At the vdW-DF-C09 level, RbLiZnF6 in P312, no. 149 shows a K_0 of 28 GPa.
At the SevenNet-l3i5 (machine-learned potential) level, HgZn3STe3 in R3m shows an enthalpy of formation of -0.40 eV atom⁻¹.
According to DFT (LDA), La2AuCu in Pm, no. 6 has an electronic density of states near the Fermi level (within about 0.2 eV) of 0.892 states/eV per atom and a mean carrier speed at the Fermi energy of 2.826 10⁵ m/s.
According to evGW0@r2SCAN, TiSi2C3 in P3m1, no. 156 has a theoretical electronic band gap of 1.82 eV.
According to r2SCAN+D3(BJ)-ATM, BaSrLa2Au8 in Immm, no. 71 (remark: doubtful: this method may have relaxed the cell to another structure than the given one) has an enthalpy of mixing ΔH_mix from the P6/mmm end members BaLaAu4 and SrLaAu4 of 1.886 meV/atom.
According to r2SCAN+SOC, TaZrVN3 in P-6, no. 174 has an enthalpy of formation of -1.28 eV atom⁻¹.
According to MACE-MPA-0 (machine-learned potential), TiRu3C in Pm-3m, no. 221 has a frequency of the lowest Γ-point optical mode (negative values denote imaginary frequencies) of 63.33 cm⁻¹.
According to MACE-MPA-0 (machine-learned potential), copper indium telluride in R3m, no. 160 has a mean atomic volume of 31.2 A^3/atom. As measured, CuInTe2 (I-42d) has a volume of 29.33 Å³/atom (diffraction).
According to DFT-PBEsol, Ir2ZnGa in P4/mmm, no. 123 has a Debye temperature from elastic constants of 361.8 K.
According to DFT (LDA), Cd4HgS4Se in R3m, no. 160 has an enthalpy of formation of -0.56 eV atom⁻¹.
At the BEEF-vdW level, Pb2HgSnS4 in Pmm2, no. 25 shows a mean atomic volume of 26.0 A^3/atom.
At the DFT-r2SCAN level, GeSiCSn in Cc, no. 9 (at 5 GPa) shows a lattice parameter a of 7.400 Å, a length of lattice vector b of 7.402 Å, a c-axis length of 6.089 Å, a mass density of 5.612 g/cm^3 and an average nearest-neighbor distance of 2.092 Å.
At the DFT-PBEsol level, CdCu2GeTeSe3 in Cm, no. 8 (in the unit cell of MgCu2GeTeSe3) shows a frequency of the lowest Γ-point optical mode (negative values denote imaginary frequencies) of 40.97 cm⁻¹.
At the DFT-r2SCAN level, bismuth oxyselenide in I4/mmm, no. 139 shows a frequency of the lowest Γ-point optical mode (negative values denote imaginary frequencies) of 15.90 cm⁻¹.
At the SCAN+rVV10 level, germanium ditelluride in I4/mmm, no. 139 (remark: doubtful) shows an electronic density of states near the Fermi level (within about 0.2 eV) of 0.398 states/eV per atom.
At the DFT-r2SCAN level, YInSc2Al2N6 in Cm shows a mean atomic volume of 11.1 A^3/atom.
At the DFT-r2SCAN level, ZnMoN2 in P63/mmc, no. 194 (ε_biax = +1.5% in the (10-10) plane) (remark: without LO-TO splitting) shows a highest-frequency Γ mode without LO–TO splitting of 721 cm⁻¹.
At the DFT-r2SCAN level, HfNb2C2 in Immm shows a frequency of the lowest Γ-point optical mode (negative values denote imaginary frequencies) of 131.2 cm⁻¹.
At the DFT-PBEsol level, Ce2N2Se in P-3m1, no. 164 ((0001) biaxial strain, ε_∥ = -3%, ε_⊥ = 0) shows a frequency of the lowest Γ-point optical mode (negative values denote imaginary frequencies) of 127.5 cm⁻¹.
According to DFT-HSE06, Ta2P2TeSe in C2, no. 5 has a theoretical electronic band gap of 0.00 eV.
At the PET-OMAD-S (machine-learned potential) level, MgNb2B6 in P6/mmm, no. 191 shows a K_0 of 221 GPa.
According to DFT-PBEsol, YZrB4 in Immm, no. 71 has a mean atomic volume of 10.9 A^3/atom.
According to mTASK, Mn2OSe in I-42d (remark: not the ground state) has a net magnetization of 2.50 μB per atom.
At the DFT-PBEsol level, RuRh2Pt in I-4m2, no. 119 shows a mean atomic volume of 13.8 A^3/atom.